DFT results

With GGA-PBEsol, we obtain for rock-salt HfN (Fm-3m, cubic) ((001) in-plane biaxial strain of +3%, no out-of-plane cell relaxation) a density of states within about 0.2 eV of the Fermi energy of 0.318 states/eV per atom, an average Fermi velocity of 10.38 10⁵ m/s, a ħω_p (directional average) of 8.877 eV, an in-plane Drude plasma frequency of 8.786 eV, a ħω_p,c of 9.056 eV and a ρ0λ averaged over transport directions of 6.835 10⁻¹⁶ Ω m². When HfN (Fm-3m) is measured, the plasma energy is 8.09 eV (film, 295 K, Drude-Lorentz fit to published optical spectra) and the plasma energy is 7.3 eV (film, 295 K, Drude-Lorentz fit to published optical spectra).

With GGA-PBE, we obtain for rhombohedral Ir3 S2 Sn2 (R-3m, rhombohedral) a density of states within about 0.2 eV of the Fermi energy of 0.383 states/eV per atom.

With GGA-PBEsol, we obtain for rhombohedral Mo1 Ru1 (R-3m, rhombohedral) (lattice parameters set to RuNi values) a density of states within about 0.2 eV of the Fermi energy of 0.851 states/eV per atom, an average Fermi velocity of 6.926 10⁵ m/s, a ħω_p (directional average) of 10.73 eV, an in-plane Drude plasma frequency of 11.38 eV, a ħω_p,c of 9.307 eV and a ρ0λ averaged over transport directions of 3.739 10⁻¹⁶ Ω m².

Calculations on hexagonal close-packed Zn with GGA-PBEsol yield a density of states within about 0.2 eV of the Fermi energy of 0.187 states/eV per atom and an average Fermi velocity of 14.91 10⁵ m/s.